DFT results

Task: estimate the PBEsol result for BaTi2O5 (C2/m) (+2.25% shear strain between [100] and [010]) (remark: doubtful: the cells may differ in a second way, such as a distortion that only some of them made, so their differences needn't come from the stated change).
Answer: calculated band gap 1.84 eV
Measurements on BaTi2O5 (C2) find an optical gap of 3.4 eV (roughly, at an unstated temperature, from the optical absorption edge, on a single crystal).